Calculated properties

ZrHf3O8 [Cmmm] was studied in LDA, where its calculated direct gap E<sub>g</sub>,dir equals 3.499 eV.

Within PBE0, tetragonal ordered Rb<sub>0.5</sub>K<sub>0.5</sub>Cl [P4/mmm, tetragonal] (-1.6% uniaxial strain along [001]) is found to have a calculated direct gap E<sub>g</sub>,dir of 7.004 eV.

tetragonal ordered Sn<sub>0.1</sub>Si<sub>0.4</sub>Ge<sub>0.5</sub> [I-4, tetragonal] (-0.5% uniaxial strain along [001]) was studied in HSE06@PBE, where its calculated direct gap E<sub>g</sub>,dir equals 1.841 eV.

cubic TaMnCoAl [F-43m, cubic] was studied in PBE, where its calculated direct gap E<sub>g</sub>,dir equals 0.149 eV.

K3BaSe2I [P4/mmm] was studied in GW (G0W0@PBE), where its calculated direct gap E<sub>g</sub>,dir equals 2.071 eV.

monoclinic ordered AgIn<sub>0.5</sub>Ga<sub>0.5</sub>O<sub>2</sub> [P2/m, monoclinic] was studied in PW91, where its calculated direct gap E<sub>g</sub>,dir equals 0.479 eV.

orthorhombic ordered Ge<sub>1.5</sub>Si<sub>1.5</sub>N<sub>4</sub> [Imm2, orthorhombic] (-1% biaxial strain in the (001) plane) was studied in HSE06@PBE, where its calculated direct gap E<sub>g</sub>,dir equals 3.312 eV.

Within optB86b-vdW, trigonal Se [P3121] is found to have a calculated direct gap E<sub>g</sub>,dir of 1.118 eV. Measurements on it find a smallest direct gap of 1.95 eV (at an unstated temperature).

Within GW (G0W0@PBE), alpha-germanium telluride (+1% biaxial strain in the (0001) plane) is found to have a calculated direct gap E<sub>g</sub>,dir of 0.514 eV.

YGaAlN3 [Cm] (-1.5% uniaxial strain along [100]) was studied in HSE06@PBE, where its calculated direct gap E<sub>g</sub>,dir equals 3.875 eV.

SnZrGe2Si2N8 [Pm] (-1.5% biaxial strain in the (010) plane) was studied in r2SCANh, where its calculated direct gap E<sub>g</sub>,dir equals 3.094 eV.

Within HSE06, CaZnHf2O6 [P4/mmm] is found to have a calculated direct gap E<sub>g</sub>,dir of 1.696 eV.

Within HSE06, trigonal strontium cerate (SrCeO<sub>3</sub>) [P3m1, trigonal] (-4.5% biaxial strain in the (0001) plane) is found to have a calculated direct gap E<sub>g</sub>,dir of 3.648 eV.

Within PBE, MgIn2HfO6 [P-6m2] is found to have a calculated direct gap E<sub>g</sub>,dir of 0.360 eV.

orthorhombic RuAl<sub>2</sub> [Fddd, orthorhombic] (-1% uniaxial strain along [100]) was studied in r2SCAN (remark: doubtful: the gap is so narrow that the bands may be crossed or inverted), where its calculated direct gap E<sub>g</sub>,dir equals 1.343 eV.

monoclinic ordered Ga<sub>0.25</sub>Al<sub>0.75</sub>P<sub>0.5</sub>As<sub>0.5</sub> [Pm, monoclinic] (+1% biaxial strain in the (001) plane) was studied in HSE06, where its calculated direct gap E<sub>g</sub>,dir equals 2.230 eV.